Computed values

When WTaSe3Te (space group P3m1) is calculated with r2SCAN+rVV10, the calculated energy gap is 0.00 eV.
When Li2SrGa2 (space group I4/mmm) is calculated with RPBE, the density of states within about 0.2 eV of the Fermi energy is 0.336 states/eV per atom.
When ScCuZn (space group Cmcm) is calculated with PET-OMat-S (machine-learned potential) (remark: without LO-TO splitting), the highest-frequency Γ mode without LO–TO splitting is 224 1/cm.
When a 2D form of Bi2Te3 (biaxial strain ε_∥ = +1.5%) is calculated with PBE, the ionization potential is 5.50 eV.
When BaSrTi2Se6 (space group P4/mmm) (at 2 GPa) is calculated with r2SCAN, the calculated energy gap is 0.00 eV.
We ran r2SCAN on In8WSSe6 (space group P3m1) (at 1.5 GPa) and found that its density of states within about 0.4 eV of the Fermi energy is 0.234 states/eV per atom.
We ran PBEsol on BaSrZr2O6 (space group Pmm2) (remark: doubtful) and found that its reciprocal of the direction-averaged inverse hole effective mass is 1.396 m_0.
Measurements on NiSi (Pnma) find a formation enthalpy of -86.3 kJ/mol, or -0.447 eV/atom. When epsilon-FeSi-type NiSi is calculated with AM05 (remark: doubtful: it includes the strain energy of another functional's geometry), the ΔH_f is -0.54 eV atom⁻¹.